Compound  Symmetry  Case  Theory  Average volume per atom [Å^3/atom]  observed
In4PNSb2  Amm2, no. 38  -  PBEsol  27  -
Sr2ScTaO6  R-3, no. 148  -  LC-ωPBE  13  -
SrIn2  Imma  -  r2SCAN+D3(BJ)  29  -
Al6AsN5  P31m, no. 157  -  r2SCAN  12  -
CaLa2Ir  R3m, no. 160  -  AM05  36  -
La3ZnSn2  P4/mmm  -  LDA  27  -
rock-salt TiC  Fm-3m  -1.5% uniaxial strain along [001]  PET-MAD-S 1.6 (machine-learned potential)  10  unstrained TiC (Fm-3m): volume 10.13 Å³/atom (diffraction)
In2BiSbS4  P2/m, no. 10  -  HISS  26  -
black orthorhombic CsPbI3  -  under uniaxial strain of -0.8% in the [100] direction  PBEsol  44  unstrained CsPbI3 (Pnma): volume 44.39 Å³/atom (293 K, diffraction)
LiO  P42/mnm  at 3 GPa  MACE-MPA-0 (machine-learned potential)  10  LiO (P63/mmc) at ambient pressure: volume 8.37 Å³/atom (diffraction)
CsCdP  P4/nmm, no. 129  -  r2SCAN  30  -
MgCd2SeTe2  Imm2, no. 44  -  PET-OMat-S (machine-learned potential)  33  -
SrPdO3  P6322, no. 182  -  PBEsol  15  -
YNbO4  P2/c, no. 13  under uniaxial strain of +2.4% in the [100] direction  SOGGA  12  unstrained YNbO4 (C2/c): volume 12.36 Å³/atom (diffraction)
Ta2RhRu  P4/mmm, no. 123  -  PET-OMat-S (machine-learned potential)  16  -
ordered GaP0.25As0.5Sb0.25  I-4, no. 82  -  GFN1-xTB (tight binding)  25  -